DFT results

NiAs-type CrSe / r²SCAN (remark: not the ground state; doubtful: it includes the strain energy of another functional's geometry) / ΔEf -0.69 eV/atom
WSi2 (P6/mmm) / GGA-PBE / volume 14.1 Å^3/atom; vs experiment: WSi2 (I4/mmm): volume 13.48 Å³/atom (diffraction)
NiAgAl₂ (R3m) / PET-OMat-S (machine-learned potential) / stiffness matrix element C44 42.11 GPa / ν (Hill average) 0.332 / speed of sound (longitudinal, polycrystalline) 5.061 km/s / speed of sound (shear waves, polycrystal) 2.537 km/s / Debye temperature (elastic) 343.4 K
AuSe₂NbO₇ (Cmcm) / B3LYP / theoretical direct band gap 2.277 eV